Simulation summary

Crystal & Symmetry & System & lab value & Method & Remark & Result \\
\hline
In5Ga3Te8 & I4/mmm & neutral Ga-on-Te antisite (next to 1 Ga and 5 In), 32-atom cell, from the pure elements & - & PET-OMat-S (machine-learned potential) & - & defect formation energy 1.04 eV \\
TaAu5 & P4/mmm & - & - & DFT-PBEsol & - & lowest optical-branch frequency at the BZ center (negative for an imaginary mode) 41.34 cm-1 \\
Cs$_2$Ni$_3$S$_4$ & Fmmm, No. 69 & - & a = 5.934 Å (on the paper's own axes) & DFT-PBEsol & - & lattice parameter a 5.846 Å; lattice parameter b 9.952 Å; cell parameter along the c axis 14.53 Å; ρ$_{calc}$ 4.479 g cm⁻³; mean distance to the closest neighbouring atom 2.462 Å; average bond length from Ni to its 4 closest atoms 2.186 Å \\
Pb$_2$CdSnSe$_4$ & R3m, No. 160 & (11$\bar{2}$0) slab, 8.4 Å thick film & - & DFT-r2SCAN & - & CBM depth below vacuum 3.53 eV \\
Ti$_3$Ni$_4$ & R$\bar{3}$, No. 148 & substitutional Zr on the Ti site (ZrTi), 1/12 substitution & - & DFT-r2SCAN & - & substitutional energy 0.07 eV \\
2H-niobium(IV) sulfide & P6$_3$/mmc, No. 194 & substitutional Si on the S site (SiS), 1/16 substitution & - & rVV10 & - & substitutional energy 2.25 eV \\
YIn$_3$Te$_4$ & R$\bar{3}$m, No. 166 & - & - & DFT (LDA) & - & electronic DOS in a window of about ±0.4 eV centered on the Fermi energy 0.321 states/eV per atom \\
ordered Ga$_{0.75}$Al$_{0.25}$P & P3m1, No. 156 & substitutional Pb on the Al site (PbAl) (site 1 of 2), 1/6 substitution & - & DFT-r2SCAN & - & lattice parameter a 3.872 Å; cell parameter along the c axis 25.50 Å; average of the 4 shortest interatomic distances from the doping site 2.667 Å; change in cell volume per atom 1.728 % \\
CaSc$_2$Zr$_3$N$_6$ & P$\bar{1}$, No. 2 & substitutional Bi on the Zr site (BiZr) (site 2 of 2), 1/9 substitution & - & r2SCAN+D3(BJ)-ATM & doubtful: it includes the strain energy of another functional's geometry & substitutional energy 6.84 eV \\
Sc4Pt2CuZn & - & (11-20) film, about 9 Å thick ({110} on the underlying cubic axes) & - & DFT-r2SCAN & - & electronic DOS in a window of about ±0.2 eV centered on the Fermi energy 0.796 states/eV per atom \\
ordered Mg$_{0.25}$Cd$_{0.25}$Zn$_{0.5}$Te & P3m1, No. 156 & (11$\bar{2}$0) slab, 4.4 Å thick film & - & vdW-DF2 & - & CBM depth below vacuum 3.66 eV \\
GaAlBAs3 & Imm2 & (100) surface, 5.6 Å film & - & DFT-PBEsol & - & surface energy γ 0.82 J m-2 \\
RbLiCdS2 & I-4m2 & Be substituting for Li, 1 in 5 & - & DFT-HSE06 & - & calculated largest eigenvalue gap in the neighborhood of the Fermi level 2.905 eV; calculated gap between the highest occupied and lowest unoccupied levels 0.000 eV \\
Rb$_3$PtO$_4$ & I4/mmm, No. 139 & neutral Rb monovacancy (VRb) (4-fold site), relative to the pure elements, supercell of 32 atoms & - & r2SCAN+D3(BJ) & - & defect formation energy 3.33 eV \\
Sc$_2$TiNbGe$_2$ & P$\bar{4}$m2, No. 115 & (001) slab, 7.3 Å thick film & - & DFT-HSE06 & doubtful & E$_{vac}$ − E$_F$ 2.68 eV \\
CaMgS$_2$ & Cmcm, No. 63 & (001) slab, 16.4 Å thick film & - & DFT-r2SCAN & - & ionization potential 5.31 eV \\
CoCu & P3m1 & - & - & DFT-HSE06 & - & electronic DOS in a window of about ±0.4 eV centered on the Fermi energy 0.309 states/eV per atom; spin polarisation near the Fermi level -29.12 %; maximum local spin moment 2.084 μB \\
Y$_2$InN & Cmcm, No. 63 & (110) slab, 10.3 Å thick film & - & PET-MAD-S 1.6 (machine-learned potential) & - & surface energy γ 1.37 J m-2 \\
Sc5NiAg4 & P4/mmm & - & - & PET-OMat-S (machine-learned potential) & - & formation energy per atom -0.32 eV/atom \\
ordered GaAs$_{0.75}$Sb$_{0.25}$ & Pmm2, No. 25 & neutral Ga monovacancy (VGa) (next to 4 As), relative to the pure elements, supercell of 32 atoms & - & r2SCAN+D4 & doubtful: it includes the strain energy of another functional's geometry & defect formation energy 3.65 eV \\
mercury(I) tungstate (Hg$_2$WO$_4$) & C2/c, No. 15 & neutral O monovacancy (VO) (3-fold site), simulation box of 28 atoms & - & DFT-PBEsol & doubtful: the result may have an error that comes from the set-up or the analysis & average outward relaxation of the first-neighbor shell around the defect 0.132 Å \\
Sc$_2$PdAu & P4/mmm, No. 123 & neutral Sc-on-Au antisite defect (ScAu), relative to the pure elements, supercell of 32 atoms & - & DFT-HSE06 & doubtful: it includes the strain energy of another functional's geometry & defect formation energy 2.04 eV \\
Y4Sc3InN8 & R3m & neutral Y vacancy (site 4 of 4), 48-atom cell & - & DFT-r2SCAN & doubtful: the moment doesn't fit the electron count, so bands are partly filled on this k-mesh & total magnetic moment per cell 2.125 μB; maximum local spin moment 0.355 μB \\
La3Rh2AgIn3 & P-62m & (10-10) surface, 6.5 Å film & - & DFT-PBEsol & - & surface energy γ 1.12 J m-2 \\